[r2SCAN+U] cubic MnFeIn4O8 (F-43m, no. 216): volume = 13.1 Å³/atom
[DFT-r2SCAN] hexagonal Li3Ca2ZnN3 (P-6m2, no. 187): volume = 14.6 Å³/atom
[DFT-r2SCAN] full-Heusler ScCo2Ga: volume = 12.9 Å³/atom
[r2SCAN+D4] triclinic As5N2S8Cl5 (P1, no. 1): volume = 26.0 Å³/atom
[DFT-r2SCAN] TlAuS2 (C2/c): volume = 28.4 Å³/atom
[DFT-r2SCAN] tetragonal Sc4MgH6 (I4/mmm, no. 139): volume = 11.7 Å³/atom
[DFT-PBE] rhombohedral MnTiO3 (manganese titanate) (R3c, no. 161): volume = 10.8 Å³/atom [expt.: MnTiO3 (R-3): volume 10.89 Å³/atom (diffraction)]
[r2SCAN+U] LuMn2O5 (Pbam): volume = 10.7 Å³/atom [expt.: volume 10.65 Å³/atom (diffraction)]
[r2SCAN+U] ZnCo4SiO8 (Imm2): volume = 9.7 Å³/atom
[DFT-r2SCAN] triclinic Ag3F8 (P-1, no. 2): volume = 15.0 Å³/atom [expt.: Ag3F8 (P21/c): volume 13.71 Å³/atom (diffraction)]
[DFT-HSE06] rhombohedral CsTlF2 (R-3m, no. 166): volume = 25.2 Å³/atom
[DFT-r2SCAN] orthorhombic V2Mn2FeB2 (Pmmn, no. 59): volume = 10.7 Å³/atom
[DFT-r2SCAN] VAsO4 (I41md): volume = 9.8 Å³/atom
[r2SCAN+U] monoclinic SrCoGe2O6 (C2/c, no. 15): volume = 12.6 Å³/atom
[HSEsol] KCdSb (P-6m2): volume = 34.6 Å³/atom
[DFT-r2SCAN] monoclinic Li2GeO3 (lithium metagermanate) (C2/m, no. 12): volume = 8.4 Å³/atom [expt.: Li2GeO3 (Cmc21): volume 10.66 Å³/atom (diffraction)]
[DFT-r2SCAN] tetragonal AgYS2 (I41md, no. 109): volume = 22.0 Å³/atom
[r2SCAN+rVV10] CuPuO2(OH)4·2H2O (P1): volume = 8.3 Å³/atom
[r2SCAN+rVV10] tetragonal SrAl2S4 (strontium thioaluminate) (I-4, no. 82): volume = 23.8 Å³/atom
[DFT-r2SCAN] tetragonal Mg(BF4)I (P42/ncm, no. 138): volume = 17.3 Å³/atom
[r2SCAN+U] orthorhombic Cr2F5 (chromium(II,III) fluoride) (Imma, no. 74): volume = 15.5 Å³/atom [expt.: Cr2F5 (C2/c): volume 12.87 Å³/atom (diffraction)]
[r2SCAN+rVV10] cubic ordered YSb0.5As0.5 (Fd-3m, no. 227): volume = 26.9 Å³/atom
[DFT-r2SCAN] monoclinic LiAl(CN2)2 (C2/m, no. 12): volume = 9.8 Å³/atom
[DFT-r2SCAN] triclinic FePdF5 (P-1, no. 2): volume = 12.8 Å³/atom